DFT results

We ran DFT-PBE on CdCu2O4Zn (space group Pm) and found that its ΔE_f is -0.76 eV atom⁻¹.

We ran PBE+D3(BJ) on Cd2O4SnZn (space group P3m1) (remark: doubtful: it includes the strain energy of another functional's geometry) and found that its ΔE_f is -1.06 eV atom⁻¹.

We ran MACE-MPA-0 (machine-learned potential) on CaMgAsI (space group Pmm2) and found that its ΔE_f is -0.95 eV atom⁻¹.

We ran DFT-PBEsol on Hg3MgSe4 (space group Pm) and found that its ΔE_f is -0.44 eV atom⁻¹.

We ran DFT-PBEsol on CaGeO2Pb5Sn (space group Amm2) and found that its ΔE_f is -0.55 eV atom⁻¹.

When YInN2 (space group C2/m) is calculated with SevenNet-0 (machine-learned potential), the ΔE_f is -0.77 eV atom⁻¹.

When Br2PRb5 (space group P4/mmm) is calculated with PBE+D3 (remark: doubtful: it includes the strain energy of another functional's geometry), the ΔE_f is -0.93 eV atom⁻¹.

We ran DFT-PBEsol on Si6TaWZr (space group P2) and found that its ΔE_f is -0.54 eV atom⁻¹.

We ran PBE+U on F18Fe2Ni5Sr2 (space group P-1) and found that its ΔE_f is -2.79 eV atom⁻¹.

When Ga2N5Sc3 (space group I4/mmm) is calculated with DFT-r2SCAN, the ΔE_f is -1.32 eV atom⁻¹.

We ran DFT-PBE on Fe2MnNiB4 (space group Pm) (remark: doubtful: it includes the strain energy of another functional's geometry) and found that its ΔE_f is -0.32 eV atom⁻¹.

When AlAs2In3Sb2 (space group C2) is calculated with PET-OMAD-S (machine-learned potential), the ΔE_f is -0.16 eV atom⁻¹.

When CoNi3Si4 (space group Pm) is calculated with PET-OMat-S (machine-learned potential), the ΔE_f is -0.50 eV atom⁻¹.

When AlC2Nb3 (space group P63/mmc) is calculated with DFT-PBE, the ΔE_f is -0.60 eV atom⁻¹.

We ran DFT (LDA) on Zr6BiSb (space group P-6m2) (remark: doubtful: it includes the strain energy of another functional's geometry) and found that its ΔE_f is -0.34 eV atom⁻¹.

When CNTaW (space group R3m) is calculated with DFT-PBE (remark: doubtful: it includes the strain energy of another functional's geometry), the ΔE_f is -0.32 eV atom⁻¹.

When H4Li2Pt (space group I4/mmm) is calculated with DFT (LDA), the ΔE_f is -0.52 eV atom⁻¹.

When Se2SnZn (space group R-3m) is calculated with DFT-r2SCAN (remark: doubtful: it includes the strain energy of another functional's geometry), the ΔE_f is -0.43 eV atom⁻¹.

When fluorite cadmium difluoride (space group Fm-3m) is calculated with PBEsol+D3(BJ), the ΔE_f is -2.25 eV atom⁻¹. In experiments on it, the formation enthalpy is -700 kJ/mol, or -2.42 eV/atom (298 K, thermochemical tables).

When MoO6W (space group P21) is calculated with DFT-PBE (remark: doubtful: it includes the strain energy of another functional's geometry), the ΔE_f is -2.04 eV atom⁻¹.

When CdCl6Pb2 (space group I4/mmm) is calculated with DFT (LDA), the ΔE_f is -1.13 eV atom⁻¹.

When AlPdZn (space group F-43m) is calculated with DFT-PBEsol, the ΔE_f is -0.40 eV atom⁻¹.

We ran revTPSS on HfWZr2Si4 (space group Pm) (remark: doubtful: it includes the strain energy of another functional's geometry) and found that its ΔE_f is -0.74 eV atom⁻¹.

When AlN2Sc (space group Pmmn) is calculated with DFT-PBE (remark: doubtful: it includes the strain energy of another functional's geometry), the ΔE_f is -1.49 eV atom⁻¹.

We ran WC on triiron tetraselenide (space group C2/m) (remark: doubtful: it includes the strain energy of another functional's geometry) and found that its ΔE_f is -0.17 eV atom⁻¹. Experimentally, it has a formation enthalpy of -235 kJ/mol (powder, 298.15 K, assessed thermochemical data).

We ran DFT-PBEsol on YNi2B2C (space group I4/mmm) and found that its ΔE_f is -0.56 eV atom⁻¹.

When CuZnZr6 (space group Pm-3) is calculated with DFT-PBE (remark: doubtful: it includes the strain energy of another functional's geometry), the ΔE_f is -0.05 eV atom⁻¹.

We ran DFT-PBE on Cu3Cd (space group Pmmm) (remark: doubtful: it includes the strain energy of another functional's geometry) and found that its ΔE_f is 0.07 eV atom⁻¹.

When Al2AsInP2 (space group P3m1) is calculated with DFT (LDA), the ΔE_f is -0.41 eV atom⁻¹.

When lead zirconate titanate 50/50 (space group I4/m) is calculated with DFT-r2SCAN, the ΔE_f is -2.61 eV atom⁻¹.

We ran DFT-PBEsol on aluminium antimonide (space group Pa-3) and found that its ΔE_f is -0.04 eV atom⁻¹. In the lab, AlSb (F-43m) shows a formation enthalpy of -50.4 kJ/mol.

We ran DFT-PBE on HfNb2CN2 (space group P-3m1) (remark: doubtful: it includes the strain energy of another functional's geometry) and found that its ΔE_f is -1.12 eV atom⁻¹.